Simulation summary

With MACE-MPA-0 (machine-learned potential), we obtain for orthorhombic NiCoFe [Imm2, no. 44] (uniaxial [100] strain of +1%) a V/N of 11.3 Å³/atom.
Calculations on monoclinic Cd5Mg3O8 [Pm, no. 6] with PBEsol yield a V/N of 14.5 Å³/atom.
With PBEsol, we obtain for orthorhombic Sn2Si3Ge5 [Imm2, no. 44] (uniaxial [010] strain of +1.5%) a V/N of 24.1 Å³/atom.
With r2SCAN, we obtain for rhombohedral Al4As3Sb [R3m, no. 160] a V/N of 24.4 Å³/atom.
Experiment gives Te (P3121) a volume of 34.00 Å³/atom (diffraction). With PBEsol, we obtain for cubic tellurium [Pm-3m, no. 221] a V/N of 31.0 Å³/atom.
With PBE+D3(BJ), we obtain for monoclinic AlB2N2P [Cm, no. 8] (uniaxial [001] strain of -1.5%) a V/N of 12.4 Å³/atom.
Calculations on trigonal Sn3Ge5 [P3m1, no. 156] (uniaxial [11-20] strain of +1.5%) with GFN1-xTB (tight binding) yield a V/N of 27.4 Å³/atom.
Calculations on orthorhombic Cu5AgPt2 [Cmmm, no. 65] ((010) biaxial strain, ε = +1.5%) with SevenNet-l3i5 (machine-learned potential) yield a V/N of 13.8 Å³/atom.
Calculations on monoclinic Al5Zn2 [C2/m, no. 12] ((001) biaxial strain, ε = +1.5%) with PBE yield a V/N of 16.5 Å³/atom.
Calculations on monoclinic CuAuNb2Sc2 [Cm, no. 8] ((001) biaxial strain, ε = +1.5%) with PET-OMAD-S (machine-learned potential) yield a V/N of 18.0 Å³/atom.
In experiments on unstrained BiTe (P-3m1), the volume is 33.89 Å³/atom (diffraction). Calculations on tsumoite (bismuth monotelluride) ((0001) biaxial strain, ε = +0.8%) with PET-OMat-S+D3(BJ) (machine-learned potential) yield a V/N of 34.1 Å³/atom.
As measured, Cu3Pd (Pm-3m) has a volume of 12.56 Å³/atom (diffraction). Calculations on L12 Cu3Pd [Pm-3m, no. 221] with PBEsol yield a V/N of 12.2 Å³/atom.
Calculations on monoclinic CuNiRu2 [Cm, no. 8] with PET-OMat-S (machine-learned potential) yield a V/N of 12.7 Å³/atom.
Experimentally, Se (P3121) at ambient pressure has a volume of 26.10 Å³/atom (diffraction). Calculations on trigonal elemental selenium [P3121, no. 152] (under an applied pressure of 4.5 GPa) with PET-OMAD-S (machine-learned potential) yield a V/N of 21.5 Å³/atom.
In the lab, Au (Fm-3m) shows a volume of 16.88 Å³/atom (293 K, diffraction). With PBEsol, we obtain for cubic gold [Fm-3m, no. 225] a V/N of 17.2 Å³/atom.
Calculations on cubic LiNa3Br4 [P-43m, no. 215] with PBE yield a V/N of 33.3 Å³/atom.
Experimentally, AlSb (F-43m) has a volume of 28.86 Å³/atom (diffraction). With PBEsol, we obtain for zinc-blende aluminium antimonide (remark: doubtful) a V/N of 29.3 Å³/atom.
Calculations on TaW3 [Fm-3m] with SevenNet-0 (machine-learned potential) yield a V/N of 16.6 Å³/atom.
With PET-OMat-S (machine-learned potential), we obtain for orthorhombic MoRu2Si6 [Immm, no. 71] a V/N of 13.5 Å³/atom.
Calculations on WSe3 [P6/mmm] with PBE yield a V/N of 32.9 Å³/atom.
With PBE+U, we obtain for monoclinic Cr3LiO2F6 [P21/c, no. 14] a V/N of 11.0 Å³/atom.
With optB86b-vdW, we obtain for zinc-blende SiGe [F-43m, no. 216] (uniaxial [111] strain of -2%) a V/N of 21.3 Å³/atom.
With PET-OMat-S (machine-learned potential), we obtain for HfVSi [F-43m] a V/N of 19.0 Å³/atom.
Calculations on rhombohedral ZnSiAsSb [R3m, no. 160] ((0001) biaxial strain, ε = +1%) with PBE yield a V/N of 26.0 Å³/atom.
Experimentally, LiTaO3 (R3c) has a volume of 10.57 Å³/atom (293 K, diffraction). Calculations on ferroelectric LiTaO3 [R3c] with LDA yield a V/N of 10.2 Å³/atom.
With GFN1-xTB (tight binding), we obtain for cubic tungsten trisulphide [Pm-3m, no. 221] ((001) biaxial strain, ε = +4.5%) a V/N of 27.5 Å³/atom.
Calculations on monoclinic hafnium(IV) selenide [P21/c, no. 14] with r2SCAN yield a V/N of 23.3 Å³/atom.
Calculations on hexagonal CuZr [P-6m2, no. 187] with r2SCAN yield a V/N of 17.9 Å³/atom.
Calculations on orthorhombic Sn8AgPd [C222, no. 21] with PET-OMat-S (machine-learned potential) yield a V/N of 25.8 Å³/atom.
Calculations on monoclinic NbBiSe4 [P2/m, no. 10] with PBE+D3(BJ) yield a V/N of 24.8 Å³/atom.
Experimentally, ZrO2 (P21/c) at ambient pressure has a volume of 11.88 Å³/atom (diffraction). Calculations on monoclinic zirconium oxide [P21/c, no. 14] (under an applied pressure of 7.5 GPa) with MACE-MPA-0 (machine-learned potential) yield a V/N of 11.7 Å³/atom.
With LDA, we obtain for In4SeS3 [Pm] a V/N of 23.0 Å³/atom.